Simulation summary

1. ordered In0.5Ga1.5NSb (R3m), (11-20) slab, 7.6 Å slab: DFT-r2SCAN conduction band minimum below the vacuum level 4.48 eV
2. Al7P2As3Sb2 (R3m), substitutional C on the P site (C_P) (site 2 of 2), 1 in every 8 substituted: DFT (LDA) (remark: doubtful: it includes the strain energy of another functional's geometry) substitution energy E_sub 2.40 eV
3. Y4O (Pm-3m): TM N(E) within ~0.4 eV of E_F 1.230 states/eV per atom
4. Ta2RuN3 (P-62m), (10-10) slab, 13.3 Å slab: HSE12 (remark: doubtful: it includes the strain energy of another functional's geometry) surface formation energy 3.36 J m⁻²
5. CaNi2SiAs (I4mm), (100) slab, 7.9 Å slab: BLYP work function Φ 3.77 eV
6. VIr2Co (P4/mmm), Nb substituting for V, 1 in 8: HSE12s N(E) within ~0.4 eV of E_F 0.376 states/eV per atom
7. Ca2RuZn6 (P-3m1), (0001) slab, 11.6 Å slab: DFT-PBEsol work function Φ 3.89 eV
8. La4PdNi (P4/mcc), (101) slab, 4.7 Å slab: DFT-HSE06 work function Φ 2.70 eV
9. TiIrGe (P-62c), substitutional Pb on the Ge site (Pb_Ge), 1 in every 12 substituted: DFT-r2SCAN (remark: doubtful: the average over energy may be far from the value at the Fermi level itself, and can even change the other way) N(E) within ~0.4 eV of E_F 0.354 states/eV per atom
10. SnPtO4 (I41md): LDA+U theoretical largest gap near E_F 0.678 eV, theoretical energy gap between occupied and unoccupied states 0.678 eV
11. BeO (P42/mnm), Br substituting for O, 1 in 32: DFT-PBEsol substitution energy E_sub 10.93 eV
12. Ba3Zn2P4 (C2/m): DFT-PBEsol mean atomic volume 24.8 Å^3/atom
13. ZrSSe (P63mc), Cl substituting for S, 1 in 8: HSE06+D3(BJ) theoretical largest gap near E_F 1.073 eV, theoretical energy gap between occupied and unoccupied states 0.000 eV; vs measured: undoped ZrSSe (alloy, P-3m1): band gap 1.32 eV (optical absorption)
14. yuanjiangite (AuSn), substitutional Si on the Sn site (Si_Sn), dopant: Si, 4.17%: WC (remark: doubtful) N(E) within ~0.4 eV of E_F 0.434 states/eV per atom
15. SrRhAuGa2 (P4/nmm): DFT-PBEsol N(E) within ~0.4 eV of E_F 0.400 states/eV per atom
16. CoPt3 (R-3m), (11-20) slab, 6.8 Å slab: DFT-HSE06 magnetic moment per atom 0.85 Bohr magnetons per atom